DFT results

[HSE06+D3(BJ)] BiSb3S4F4 [Pm]: highest zone-centre vibration of the computed cell = 367.0 cm⁻¹
[DFT (PBEsol)] orthorhombic KAlS2 [Ama2, #40]: highest zone-centre vibration of the computed cell = 533.1 cm⁻¹
[DFT (PBEsol)] Nb3Ir [Pm-3n]: highest zone-centre vibration of the computed cell = 294.9 cm⁻¹, Poisson's ratio (Hill average) = 0.303, longitudinal speed of sound in a polycrystal = 5.740 km/s, transverse speed of sound in a polycrystal = 3.051 km/s, elastic Debye temperature = 397.3 K; vs lab value: Debye temperature 377 K (calorimetric, specific heat)
[SevenNet-0 (machine-learned potential)] rhombohedral CaNbO3 [R-3c, #167]: highest zone-centre vibration of the computed cell = 668.2 cm⁻¹